DFT results

| formula | space group | system | functional | volume [Å³ per atom] | experiment |
|---|---|---|---|---|---|
| BrF3 | Cmc21 | +0.5% biaxial strain in the (001) plane | PBE+D3(BJ) | 17 | unstrained BrF3 (Cmc21): volume = 16.07 Å³/atom (diffraction) |
| B2 TiCu | Pm-3m | - | PET-OMat-S (machine-learned potential) | 15 | TiCu (P4/mmm): volume = 14.08 Å³/atom (diffraction) |
| SnSi3O8 | R3m | - | SevenNet-0 (machine-learned potential) | 20 | - |
| antimony(III) oxide (Sb2O3) | Fd-3m | +1% biaxial strain in the (001) plane | rev-vdW-DF2 | 17 | unstrained Sb2O3 (Fd-3m): volume = 17.34 Å³/atom (diffraction) |
| scandium aluminate (ScAlO3) | C2/m | -0.8% biaxial strain in the (001) plane | GGA-PBE | 11 | unstrained ScAlO3 (Pnma): volume = 9.30 Å³/atom (293 K, diffraction) |
| TiAl3 | P4/mmm | - | r²SCAN | 16 | - |
| rock-salt lanthanum arsenide | - | - | PBE+D4 | 29 | volume = 29.09 Å³/atom (diffraction) |
| NiZrF6 | Fm-3m | - | GGA-PBE | 16 | - |